First-principles data

CaCoO₂ (space group P4/mmm), -2% uniaxial strain along [100] / PBEsol / total magnetic moment per atom: 0.47 μB/atom
WReS₃Se (space group P3m1) / LDA / total magnetic moment per atom: 0.00 μB/atom
cubic Mn₃Ga (space group Fm-3m), +4.5% uniaxial strain along [110], other dimensions held / PBE / total magnetic moment per atom: 0.01 μB/atom [experiment: Mn3Ga (cubic D0_3, Fm-3m): saturation moment per atom = 0.133 μB (film, 300 K, on V-buffered MgO, possible atomic disorder)]
ordered Na₀.₅Li₀.₅CrF₄ (space group Immm), +1.6% biaxial strain in the (100) plane / revPBE / total magnetic moment per atom: 0.50 μB/atom
chromium sulfide bromide (space group Pmmn), spins ferromagnetic / PBE0 / total magnetic moment per atom: 1.00 μB/atom [experiment: CrSBr (orthorhombic layered van der Waals, Pmmn): saturation moment per atom = 0.9167 μB (single crystal, in a saturating field, magnetization)]
Sr₂RuBiO₆ (space group P4/mmm) / PBEsol / total magnetic moment per atom: 0.20 μB/atom
Gd₄CoGa₁₂ (space group Im-3m) / PBE+U / total magnetic moment per atom: 0.00 μB/atom
BaFe2PbO6 (space group P4/mmm), on the lattice of SrFe2PbO6 / PBE / total magnetic moment per atom: 0.73 μB/atom
MnC₂O₆ (space group P2₁/c), -1.2% biaxial strain in the (001) plane / PBE+D3(BJ) / total magnetic moment per atom: 0.33 μB/atom
CsCuI₃ (space group P6₃/mmc), on the lattice of CsMnI3 / LDA / total magnetic moment per atom: 0.00 μB/atom
MnSe (space group R-3m), +2% biaxial strain in the (11-20) plane / HSEsol / total magnetic moment per atom: 0.00 μB/atom
FeCo₃Pd₂ (space group P3m1) / PBEsol (remark: doubtful) / total magnetic moment per atom: 1.37 μB/atom
Ag₂CoAl (space group P3m1), at 2.5 GPa / r²SCAN / total magnetic moment per atom: 0.39 μB/atom
NiFe (space group P-6m2), -1.6% uniaxial strain along [1-100] / PBEsol / total magnetic moment per atom: 1.55 μB/atom [experiment: unstrained Fe0.5Ni0.5 (alloy, Fm-3m): saturation moment per atom = 1.69 μB (experimental value quoted from Swartzendruber et al.)]
manganese diselenide (space group Pa-3), +2% biaxial strain in the (001) plane / PBEsol (remark: not the ground state) / total magnetic moment per atom: 0.35 μB/atom [experiment: MnSe2 (P-3m1): saturation moment per atom = 1.3 μB (monolayer, film, approximate, MBE-grown on GaSe-seeded GaAs)]
Ni2SiO4 (space group Fd-3m), spins alternating (001) planes / PBEsol / total magnetic moment per atom: 0.00 μB/atom
GeVCSn (space group P3m1), on the lattice of GeSiCSn / PBEsol / total magnetic moment per atom: 0.07 μB/atom
GdZnTl (space group P6₃/mmc), +1.6% biaxial strain in the (0001) plane / PBEsol / total magnetic moment per atom: 2.47 μB/atom
vanadyl molybdate (space group P4/n) / PBE+U / total magnetic moment per atom: 0.00 μB/atom
MnZnPI (space group Cm), +1.5% biaxial strain in the (010) plane / BLYP / total magnetic moment per atom: 0.00 μB/atom
YNiSn₂O₇ (space group Cmme) / r²SCAN / total magnetic moment per atom: 0.09 μB/atom
chromium(III) telluride (space group R-3) / r²SCAN / total magnetic moment per atom: 0.02 μB/atom [experiment: CrTe1.5 (alloy, P-31c): saturation moment per atom = 0.72 μB (5 K, magnetisation isotherm)]
CoFe (space group R-3m) / PBE+rVV10L / total magnetic moment per atom: 2.09 μB/atom [experiment: CoFe (Pm-3m): saturation moment per atom = 2.5 μB (0 K)]
PtNi₃ (space group Pmmm), +2.4% uniaxial strain along [010] / LDA / total magnetic moment per atom: 0.54 μB/atom [experiment: unstrained Ni0.75Pt0.25 (alloy): saturation moment per atom = 0.44 μB]
chromium(II) fluoride (space group P2₁/c) / PBE / total magnetic moment per atom: 1.33 μB/atom
ordered Ba₀.₈Sr₀.₂MnO₃ (space group P4/mmm) / r²SCAN / total magnetic moment per atom: 0.69 μB/atom
V2CuSi4 (space group Cmcm) / PBE / total magnetic moment per atom: 0.00 μB/atom
Na₂CuF₄ (space group P2₁/c), +2% uniaxial strain along [010] / SCAN / total magnetic moment per atom: 0.14 μB/atom
CoNiPI (space group P3m1), on the lattice of CoNiPBr / PBE / total magnetic moment per atom: 0.41 μB/atom
Mn₂AlGa₂ (space group Cmmm) / LDA / total magnetic moment per atom: 0.98 μB/atom
bcc iridium / PBEsol (remark: doubtful) / total magnetic moment per atom: 0.41 μB/atom
AuCrTe2 (space group P-3m1) / r²SCAN (remark: not the ground state) / total magnetic moment per atom: 0.81 μB/atom